Calculations on SnGeSeTe (R-3m, No. 166) (R-3m-ordered, unlike-pair fraction 38%) with AM05 (remark: doubtful: it includes the strain energy of another functional's geometry) yield a relative energy taking the R-3m atomic ordering with 25% unlike-species pairs as zero of 0.022 meV/atom. With WC, we obtain for MoTlCl6 (Fm-3m) a mean density of states in a window of roughly ±0.2 eV centred on EF of 0.969 states/eV per atom, a spin polarization near the Fermi level of 99.84 % and a maximum local spin moment of 0.766 Bohr magnetons. With MS-PBEl, we obtain for ScNbMnFe (P42/mmc, No. 131) (+1.5% (001) biaxial strain) (remark: doubtful: the cell isn't fully relaxed) a mean density of states in a window of roughly ±0.2 eV centred on EF of 0.878 states/eV per atom, a maximum local spin moment of 0.004 Bohr magnetons, a ΔE vs. the undeformed cell of 7.777 meV/atom and an average in-plane normal stress (+ tensile, − compressive) of 5.686 GPa. Calculations on phenacite-type germanium(IV) nitride ([1-100], [11-20] shear strain component = +3.6%) with DD-r2SCANH yield a theoretical band gap of 4.34 eV. With MACE-MPA-0 (machine-learned potential), we obtain for Cu2BiScSe4 (I-42m) an atomic volume of 26.6 Å³ per atom. Calculations on carbon ditelluride (Pbcn, No. 60) ((001) in-plane biaxial strain of +1.6%, no out-of-plane cell relaxation) with HSEsol yield a theoretical min. direct gap of 1.676 eV and a direction-averaged hole mass mh (harmonic mean) of 0.520 m0. Calculations on ordered Mg0.5Cd0.5S (P3m1, No. 156) with LDA yield a direction-averaged hole mass mh (harmonic mean) of 0.501 m0. Calculations on Ga7P3AsSb3 (Imm2, No. 44) with r2SCAN yield a mean density of states in a window of roughly ±0.4 eV centred on EF of 0.413 states/eV per atom. Calculations on Sc2CoAl (P4/mmm, No. 123) with LDA yield a lowest ω_opt(Γ) (< 0 if imaginary) of 152.7 cm^-1. With r2SCAN, we obtain for copper(I) dicyanamide (Pnma, No. 62) (external pressure of 8 GPa) (remark: doubtful) a conduction-band effective mass of 0.66 m0. Calculations on ZrPtS4 (P2/m, No. 10) (under uniaxial strain of +1% in the [001] direction) with r2SCAN+D3(BJ) yield a ΔE vs. the undeformed cell of 0.576 meV/atom and a uniaxial stress (tension positive) of 0.895 GPa. Calculations on cubic BaFeO3 (Pm-3m, No. 221) (uniaxial [001] strain of +2.4%, laterally clamped) with TPSS yield a mean density of states in a window of roughly ±0.2 eV centred on EF of 0.234 states/eV per atom, a spin polarization near the Fermi level of -10.65 % and a maximum local spin moment of 2.998 Bohr magnetons. Calculations on La2PtAuGa4Al8 (I4/mmm, No. 139) with HSE06 (remark: doubtful) yield a c12 of 62.22 GPa. Calculations on Ruddlesden–Popper Sr3V2O7 (external pressure of 4.5 GPa) with PBEsol yield a total magnetic moment per atom of 0.00 μB/atom. With rVV10, we obtain for aluminum monoselenide (P63mc, No. 186) (at the lattice parameters of GaSe) a c33 of 46.50 GPa, a c44 of 10.64 GPa and a νH of 0.264. Calculations on Ti5Fe4Ni (P4/mmm, No. 123) with SevenNet-0 (machine-learned potential) (remark: without LO-TO splitting) yield a top zone-centre optical mode of 293 cm^-1. Calculations on orthorhombic indium tungstate (+1.5% (001) biaxial strain) with HSE06 yield a lattice constant a of 13.80 Å, a lattice parameter b of 9.864 Å, a lattice constant c of 9.698 Å, a theoretical density of 4.896 g/cm³, a mean nearest-neighbor separation of 1.808 Å and a minimum first-shell coordination distance d_min of O of 1.762 Å. In the lab, In2W3O12 (Pbcn) shows a = 13.382, b = 9.614, c = 9.713 Å (diffraction, on the paper's own axes). Calculations on Co5PdNi2 (R3m, No. 160) with SevenNet-l3i5 (machine-learned potential) yield an atomic volume of 11.6 Å³ per atom. With r2SCAN, we obtain for Ag2CuSn (Fm-3m, No. 225) (remark: without LO-TO splitting) a top zone-centre optical mode of 141 cm^-1. With MACE-MPA-0+D3(BJ) (machine-learned potential), we obtain for CaAl2ZrO6 (R3) a G_Hill of 95.75 GPa, a VRH Young's modulus of 238.2 GPa, a c11 of 361.4 GPa, a c12 of 152.5 GPa, a c13 of 67.25 GPa and a c33 of 195.7 GPa. Calculations on HfSnS3Se (Cm, No. 8) with rev-vdW-DF2 yield a formation energy from the elements of -0.98 eV atom⁻¹. Calculations on Pb3STe2 (Immm, No. 71) (-1.5% (010) biaxial strain) with PET-OMat-S (machine-learned potential) yield a ΔE vs. the undeformed cell of 5.451 meV/atom and an average in-plane normal stress (+ tensile, − compressive) of -1.867 GPa. With r2SCAN, we obtain for CaPdGa (P21/c, No. 14) ((100) in-plane biaxial strain of +3%, no out-of-plane cell relaxation) a mean density of states in a window of roughly ±0.4 eV centred on EF of 0.393 states/eV per atom, a ΔE vs. the undeformed cell of 13.26 meV/atom and an average in-plane normal stress (+ tensile, − compressive) of 3.125 GPa. Calculations on RbLiTeBr4Cl2 (C2, No. 5) with DD-r2SCANH yield a theoretical band gap of 4.31 eV. Calculations on BaRuSbO6 (P312, No. 149) with MS2 (remark: doubtful: it includes the strain energy of another functional's geometry) yield a formation energy from the elements of -1.73 eV atom⁻¹. Calculations on AgNbWO6 (P-421m) with GW (G₀W₀@r2SCAN) yield a theoretical band gap of 3.71 eV. With r2SCAN, we obtain for C19Cr2Fe3O19Sb2 (P-1, No. 2) a theoretical min. direct gap of 1.871 eV. Calculations on Hg2Ge2PAs3 (C2) (-1% biaxial strain in the (001) plane) with SG4 yield a ΔE vs. the undeformed cell of 1.949 meV/atom and an average in-plane normal stress (+ tensile, − compressive) of -1.218 GPa. Calculations on layered perovskite strontium orthotitanate (+1.5% (001) biaxial strain) with PBEsol yield a lowest ω_opt(Γ) (< 0 if imaginary) of 60.77 cm^-1, a mean electronic dielectric constant ε∞ of 5.026, a long-wavelength refractive index n∞ averaged over polarisation directions of 2.242 and a birefringence Δn (ne − no) of -0.053. In experiments on unstrained Sr2TiO4 (I4/mmm), the electronic permittivity is 4.5 (powder, infrared reflectivity fit). With SevenNet-l3i5 (machine-learned potential), we obtain for NiPtAgCuAl4 (Pmm2, No. 25) an atomic volume of 14.6 Å³ per atom. With revTPSS, we obtain for NiRu7 (Fm-3m, No. 225) a mean density of states in a window of roughly ±0.2 eV centred on EF of 0.901 states/eV per atom. Calculations on CaMgTi4O10 (Amm2, No. 38) with r2SCAN+rVV10 yield a direction-averaged hole mass mh (harmonic mean) of 2.380 m0.